Computed values

[r2SCAN+D3(BJ)-ATM+SOC] NaLuPoTe [P3m1], superlattice with 3/3 periodicity: formation enthalpy = -1.30 eV atom⁻¹
[PBEsol] GaAl3N2As2 [Cmm2] (remark: without LO-TO splitting): top zone-centre optical mode = 552 cm⁻¹
[r2SCAN] YMoN3 [Cmcm]: electron effective mass = 0.86 m0
[r2SCAN] Ruddlesden-Popper Ba2ZrO4 [I4/mmm], +2% uniaxial strain along [100], other dimensions held (remark: doubtful: two programs disagree under PBEsol): smallest first-neighbour distance of barium = 2.642 Å
[PET-OMat-S (machine-learned potential)] YZrCo3Al [R3m]: maximum phonon frequency at Γ (simulation cell) = 401.0 cm⁻¹, energy of mixing ΔE_mix (reference states: Zr2Co3Al and Y2Co3Al, both in space group R-3m) = 23.73 meV atom⁻¹
[PBEsol] GaAlN2 [P4/mmm], biaxial ε∥ = +2%, (100) plane: atomic volume = 9.2 A^3/atom
[r2SCAN+D4] Zn2GaAl3O8 [R-3m], biaxial ε∥ = +1.2%, (0001) plane: atomic volume = 9.7 A^3/atom
[LDA] Mn3CdN [Pm-3m] (remark: not the ground state; without LO-TO splitting): top zone-centre optical mode = 591 cm⁻¹
[WC] InAl3N3As [P3m1]: near-Fermi-level density of states (DOS, window half-width ≈ 0.2 eV) = 0.113 states/eV per atom
[PBEsol] Sn2Pb3Si3 [R3m] (remark: without LO-TO splitting): top zone-centre optical mode = 525 cm⁻¹
[r2SCAN+rVV10] MgMnCo2 [P4/mmm], biaxial ε∥ = -0.75%, (001) plane: near-Fermi-level density of states (DOS, window half-width ≈ 0.2 eV) = 0.791 states/eV per atom, average vF = 2.507 10⁵ m/s, spin polarisation near the Fermi level = -5.57 %, largest on-site spin moment = 2.529 μB, strain energy = 0.904 meV atom⁻¹, average in-plane normal stress (+ tensile, − compressive) = -1.801 GPa
[PBEsol] CrAg3S4 [P-43m], at the lattice parameters of CrAg3Se4: minimum optical phonon frequency ω_min at the Γ point (imaginary modes negative) = 46.97 cm⁻¹
[PBEsol] Fe3CoNi2 [Pmmm]: minimum optical phonon frequency ω_min at the Γ point (imaginary modes negative) = 92.46 cm⁻¹
[PBEsol] cesium lead tribromide [R-3c], biaxial ε∥ = -1.5%, (0001) plane (remark: without LO-TO splitting): top zone-centre optical mode = 161 cm⁻¹
[LDA] CsRbMgSe2 [I-4m2]: formation enthalpy = -0.98 eV atom⁻¹
[r2SCAN+SOC] SrLa2Zn3 [P4/mmm], at the lattice parameters of CaLa2Zn3: near-Fermi-level density of states (DOS, window half-width ≈ 0.2 eV) = 0.720 states/eV per atom
[PBEsol] Mg2RuGa [Imm2]: minimum optical phonon frequency ω_min at the Γ point (imaginary modes negative) = 86.77 cm⁻¹, e-ph coupling constant = 0.264, conduction-electron mean free path at 300 K = 9.697 nm
[r2SCAN] In3S2 [R-3m], at the lattice parameters of Sc3S2: minimum optical phonon frequency ω_min at the Γ point (imaginary modes negative) = 89.88 cm⁻¹
[PBEsol] SnGe3O8 [C2/m]: minimum optical phonon frequency ω_min at the Γ point (imaginary modes negative) = 133.8 cm⁻¹, Tr(κL)/3 at 300 K = 21.84 W/(m·K), mean κ_lat of the monoisotopic crystal at T = 300 K = 22.64 W/(m·K)
[EAM (force field)] Cu2Co2PtNi [P4/mmm]: atomic volume = 11.9 A^3/atom
[LDA] YCuOS [R-3m]: computed energy gap = 1.60 eV
[HSE06] HfNb2Ru3N6 [P312]: computed energy gap = 0.00 eV
[PBEsol] Zr3Mg [Pmmm]: K0 = 77 GPa
[PBEsol] CuAg2C3N3S3 [Cm]: formation enthalpy = 0.22 eV atom⁻¹
[PET-OMAD-S (machine-learned potential)] L12 titanium trialuminide [Pm-3m]: atomic volume = 15.4 A^3/atom
[MACE-MPA-0 (machine-learned potential)] Si5CGe4 [I-4m2]: atomic volume = 19.1 A^3/atom
[PET-MAD-S 1.6 (machine-learned potential)] Si5C [I-4m2]: atomic volume = 16.4 A^3/atom
[PBEsol] Ni2CuAl4 [I4/mmm]: K0 = 138 GPa
[r2SCAN] CsMg4As3 [P4/mmm]: hole effective mass (harmonic mean over directions) = 1.030 m0
[HSE06] GeSi2C2Sn [P3m1]: computed energy gap = 0.00 eV
[PBEsol+DMFT] HfNbCN [Pmma]: max. long-lived d moment (PM state) = 0.065 μB, highest instantaneous on-site magnetic moment of the d electrons = 1.621 μB, mass enhancement m*/m = 1.051
[SOGGA] delafossite cuprous aluminate [R-3m]: atomic volume = 9.9 A^3/atom [experiment: volume 10.04 Å³/atom (diffraction)]